First-principles data

Measurements on undoped BBe2F2KO3 (R32) find an optical gap of 9.7 eV (7 K, lowest). At the r2SCAN level, a neutral vacancy on the Be sublattice in BBe<sub>2</sub>F<sub>2</sub>KO<sub>3</sub> in R32, rhombohedral (calculated in a cell of 36 atoms) shows a calculated maximum bandgap in the neighbourhood of the Fermi energy of 6.075 eV and a calculated gap between the highest occupied and lowest unoccupied levels of 0.029 eV.
At the r2SCAN0 level, CaCl<sub>3</sub>Cs in Cmmm, orthorhombic (at a (110) biaxial strain of -1.5%, indices referred to the ordered structure's axes) shows a calculated maximum bandgap in the neighbourhood of the Fermi energy of 7.828 eV and a calculated gap between the highest occupied and lowest unoccupied levels of 7.828 eV.
At the HSE06@PBE level, a neutral vacancy on the Al sublattice in tetragonal gamma-AlLiO<sub>2</sub> (calculated in a cell of 32 atoms) shows a calculated maximum bandgap in the neighbourhood of the Fermi energy of 4.082 eV, a calculated gap between the highest occupied and lowest unoccupied levels of 1.260 eV, a total spin moment per cell of 3 μ_B and a max. atomic spin moment m<sub>s</sub> of 0.372 μ_B.
According to PBE, vanadium-site Mo in Na<sub>3</sub>O<sub>4</sub>V in I-42m, tetragonal (substitution level 1/4) has a calculated maximum bandgap in the neighbourhood of the Fermi energy of 3.287 eV and a calculated gap between the highest occupied and lowest unoccupied levels of 0.341 eV.
According to PBEsol+D3, Sb substituting for S (next to 2 Cd and 2 Hg) in Cd2HgS3 in Cm (1 in 15) has a calculated maximum bandgap in the neighbourhood of the Fermi energy of 0.224 eV and a calculated gap between the highest occupied and lowest unoccupied levels of 0.000 eV.
At the LDA level, CdIn<sub>2</sub>O<sub>6</sub>Zn<sub>2</sub> in R3m, rhombohedral shows a calculated maximum bandgap in the neighbourhood of the Fermi energy of 0.410 eV and a calculated gap between the highest occupied and lowest unoccupied levels of 0.410 eV.
At the PBEsol level, Ga substituting for Ge in a sheet of SnGeS2Se2 (25% Ga) shows a calculated maximum bandgap in the neighbourhood of the Fermi energy of 0.384 eV and a calculated gap between the highest occupied and lowest unoccupied levels of 0.000 eV.
As measured, Mo2Se3Te (alloy, P63/mmc) has an optical gap of 1.42 eV (1 layer, photoluminescence peak). According to PBE0, Mo2Se3Te in P3m1 (under -1.5% of biaxial strain in the (0001) plane) has a calculated maximum bandgap in the neighbourhood of the Fermi energy of 1.815 eV and a calculated gap between the highest occupied and lowest unoccupied levels of 1.815 eV.